Calculations on Sr2AlO3H (I4mm) with DFT (r2SCAN) yield a lattice constant a of 3.755 Å, a lattice constant c of 12.84 Å, a density of 4.611 g/cm³, a mean distance to the nearest neighbour of 2.128 Å, a shortest distance from H to its first shell of neighbours of 2.378 Å and a longest distance from H to its first shell of neighbours of 2.817 Å.
Calculations on CoAlGe (P4/nmm) with hybrid DFT (HSE06) yield an elastic constant C13 of 79.14 GPa, an elastic constant C33 of 315.5 GPa, an elastic constant C44 of 67.08 GPa, a largest spin moment on one atom of 0.914 μB, a Poisson's ratio (Hill average) of 0.246 and a longitudinal speed of sound in a polycrystal of 6.151 km/s.
With DFT (r2SCAN), we obtain for YHOSe (P21/m) (-1.5% biaxial strain in the (001) plane) a volume of 16.5 Å³/atom.
With DFT (r2SCAN), we obtain for Ag2Se (Pnma) a shear modulus (Hill average) of 15.52 GPa, a Young's modulus (Hill average) of 43.12 GPa, an energy relative to the P212121 structure of 9.60 meV/atom, a Poisson's ratio (Hill average) of 0.389, a longitudinal speed of sound in a polycrystal of 3.266 km/s and a transverse speed of sound in a polycrystal of 1.393 km/s.
Calculations on NaIn2I3 (Immm) (-1.5% biaxial strain in the (010) plane) with DFT (LDA) yield a mean electronic relative permittivity of 7.410 and a long-wavelength refractive index (mean over directions) of 2.722.
With SevenNet-l3i5 (machine-learned potential), we obtain for In5N2PSb2 (Cm) a bulk modulus of 59 GPa.
With SOGGA, we obtain for AgHg2InSe4 (I-42m) (remark: without LO-TO splitting) a highest zone-center phonon of 201 cm-1.
With HISS, we obtain for AlIn2As3 (P6_322) a calculated band gap of 0.00 eV.
Calculations on InGa3Al2N6 (Cm) with DFT (PBEsol) yield a bulk modulus of 181 GPa.
As measured, PdSe2 (Pbca) at ambient pressure has a volume of 21.20 Å³/atom (diffraction). Calculations on pyrite-type PdSe2 (at a pressure of 16 GPa) with DFT (PBEsol) yield a volume of 17.2 Å³/atom.
With DFT (r2SCAN), we obtain for CuAuSn (I4/mmm) (under uniaxial strain of +4.5% in the [110] direction) a volume of 18.4 Å³/atom.
With DD-PBE0, we obtain for PbTiTeO6 (P312) a calculated band gap of 3.18 eV.
With EV93, we obtain for ScPdAs (F-43m) a hole mass (harmonic mean over directions) of 0.210 m_e.
Calculations on SrV2O6 (C2/m) with PBEsol+U (remark: doubtful) yield an electron effective mass of 4.65 m_e.
With r2SCAN+rVV10, we obtain for Pd2Sn2SeS5 (Cm) a mean distance from Se to its 2 nearest neighbours of 2.447 Å and a mean distance from S to its 2 nearest neighbours of 2.376 Å.
Calculations on ilmenite-type CaPbO3 (R-3) with DFT (r2SCAN) yield a volume of 14.5 Å³/atom.